DFT-LDA run on FeHI in P6₃/mmc, no. 194 (remark: not the ground state) finished: magnetic moment per atom = 0.80 μ_B/atom
WC run on ordered AlP₀.₅As₀.₅ in R3m, no. 160, +3.6% biaxial strain in the (0001) plane finished: V/N = 22.8 Å³/atom
r2SCAN+D3(BJ)-ATM run on CrVO4-type PVO4 in Cmcm (remark: not the ground state) finished: largest local magnetic moment (spin contribution) = 1.524 Bohr magnetons; vs measured: ordered moment = 0.8 μB (for V, 2 K, neutron powder diffraction)
DFT (PBE) run on InGaPAs in Pmm2, no. 25, -0.75% biaxial strain in the (001) plane finished: strain energy = 0.895 meV per atom, mean in-plane stress σ∥ (positive = tensile) = -0.720 GPa
PET-MAD-S 1.6 (machine-learned potential) run on Ge3P4 in P63/m finished: lowest optical-branch frequency at the BZ center (negative for an imaginary mode) = -125.0 cm-1
DFT (r2SCAN) run on ordered Sn₀.₄₃₇₅Ge₀.₁₂₅Si₀.₄₃₇₅ in P3m1, no. 156, at 2 GPa finished: cell parameter a = 4.146 Å, length of lattice vector c = 27.59 Å, volumetric mass density = 4.740 g/cm³, mean nearest-neighbour (NN) spacing = 2.506 Å, shortest bond length from Si to its first coordination sphere = 2.327 Å, longest Si bond length in the first coordination shell = 2.602 Å
MACE-MPA-0+D3(BJ) (machine-learned potential) run on copper(II) fluoride (CuF₂) in Pbca, no. 61 finished: V/N = 11.8 Å³/atom; vs measured: CuF2 (P21/c): volume = 11.45 Å³/atom (diffraction)
DFT (r2SCAN) run on 4H-Si in P63/mmc finished: computed energy band gap = 0.77 eV; vs measured: Si (crystalline, Fd-3m): band gap = 1.1 eV
PBE+D3(BJ) run on ordered InTe₀.₅Se₀.₅ in R3m, no. 160 finished: C44 = 10.72 GPa, ν (Hill average) = 0.275
DFT (PBEsol) run on Al₃As₂Sb in P3m1, no. 156 finished: volumetric mass density = 3.907 g/cm³, cell parameter a = 4.131 Å, average of the 4 shortest interatomic distances from the Al site = 2.533 Å
DFT-LDA run on Ca₃Au₃SbPAs in P6̄, no. 174 (remark: doubtful: it includes the strain energy of another functional's geometry) finished: E_f = -0.85 eV/atom
DFT-LDA run on Mg₄SSeTe₂ in Pm, no. 6, at 1.5 GPa finished: hole effective mass (harmonic mean over directions) = 0.605 m_0
DFT (PBEsol) run on KPtS₆I in P312, no. 149 finished: V/N = 26.9 Å³/atom
DFT (PBE) run on gallium selenide (GaSe), 2D form finished: in-plane ⟨Y2D⟩ = 65.77 N/m
SevenNet-l3i5 (machine-learned potential) run on Hf₂CN in R3̄m, no. 166 finished: V/N = 12.1 Å³/atom
PET-OMat-S (machine-learned potential) run on Pt2PdTiSi4 in Pm finished: V/N = 15.4 Å³/atom
DFT (r2SCAN) run on tin (Sn) in I4̄3d, no. 220 finished: mean nearest-neighbour (NN) spacing = 3.237 Å, cell parameter a = 6.922 Å, average of the 8 shortest interatomic distances from the Sn site = 3.237 Å
SCAN run on Ca₂ZrTiO₆ in Fm3̄m, no. 225 finished: hole effective mass (harmonic mean over directions) = 1.268 m_0
WC run on NiCo₃Si₈ in Cmmm, no. 65, +1.6% biaxial strain in the (010) plane finished: N(E) within ~0.4 eV of EF = 0.280 states/eV per atom
PBE+D3 run on wurtzite cadmium sulfide (remark: without LO-TO splitting) finished: highest phonon wavenumber at q = 0 (without LO–TO splitting) = 291 cm-1; vs measured: CdS (F-43m): highest zone-centre phonon = 246 cm⁻¹ (film, 4.1 nm, 100 K, in situ resonant Raman)
DFT (PBEsol) run on ordered PtGe₀.₂₅Si₀.₇₅ in Pm, no. 6, +1% biaxial strain in the (010) plane finished: cell parameter a = 5.684 Å, cell parameter along the b axis = 3.579 Å, length of lattice vector c = 6.032 Å, volumetric mass density = 12.69 g/cm³, mean nearest-neighbour (NN) spacing = 2.436 Å, shortest bond length from Ge to its first coordination sphere = 2.514 Å
DFT-LDA run on Re3B in Cmcm finished: N(E) within ~0.2 eV of EF = 0.549 states/eV per atom
DFT (PBE) run on PbSnS₂ in R3̄m, no. 166 finished: computed energy band gap = 0.00 eV; vs measured: PbSnS2 (Pnma): optical gap = 1.05 eV
MACE-MPA-0 (machine-learned potential) run on iron platinum (FePt) in R3̄m, no. 166 finished: V/N = 14.2 Å³/atom; vs measured: FePt (P4/mmm): volume = 13.70 Å³/atom (diffraction)